Simulation summary

1. Ir-Al compound Ir15Al4 (No. 123): GGA-PBEsol ΔEf -0.15 eV atom⁻¹
2. Ti-Ta-Nb-Ni compound Ti2Ta2NbNi5 (No. 123): GGA-PBE (remark: doubtful: it includes the strain energy of another functional's geometry) ΔEf -0.21 eV atom⁻¹
3. GaAlSb2 (gallium aluminum antimonide) (No. 8): GGA-PBE (remark: doubtful: it includes the strain energy of another functional's geometry) ΔEf -0.13 eV atom⁻¹
4. Na6ZnSb2 (sodium zinc antimonide) (No. 12): PET-OMAD-S (machine-learned potential) ΔEf -0.24 eV atom⁻¹
5. SiGe (No. 194): r²SCAN (remark: doubtful: it includes the strain energy of another functional's geometry) ΔEf 0.47 eV atom⁻¹
6. Mn-Fe-Pt-Ni compound MnFe4Pt2Ni3 (No. 99): PET-OMat-S (machine-learned potential) ΔEf -0.10 eV atom⁻¹
7. Pt3Zn3Ga2 (Pmm2): r²SCAN (remark: doubtful: it includes the strain energy of another functional's geometry) ΔEf -0.40 eV atom⁻¹
8. NaGe3 (sodium germanide) (No. 221): PET-OMAD-S (machine-learned potential) ΔEf 0.09 eV atom⁻¹
9. L12 TiNi3 (No. 221): GGA-PBEsol ΔEf -0.50 eV atom⁻¹; vs observed: TiNi3 (P63/mmc): formation enthalpy = -168.8 kJ/mol (298 K, direct synthesis calorimetry)
10. Nb2TiC3 (niobium titanium carbide) (No. 164): WC (remark: doubtful: it includes the strain energy of another functional's geometry) ΔEf -0.78 eV atom⁻¹
11. AgIn5Se8 (F-43m): GGA-PBEsol ΔEf -0.46 eV atom⁻¹
12. WTiSiGe (No. 25): r²SCAN ΔEf -0.17 eV atom⁻¹
13. K2TaNbO6 (potassium tantalum niobium oxide) (No. 225): GGA-PBE ΔEf -2.59 eV atom⁻¹
14. BaSrTi2O6 (barium strontium titanium oxide) (No. 8): GGA-PBE ΔEf -3.13 eV atom⁻¹
15. Ag2InSn (P-6m2): PET-MAD-S 1.6 (machine-learned potential) ΔEf 0.08 eV atom⁻¹
16. ScIn2AlO6 (scandium indium aluminum oxide) (No. 146): MACE-MPA-0 (machine-learned potential) ΔEf -2.52 eV atom⁻¹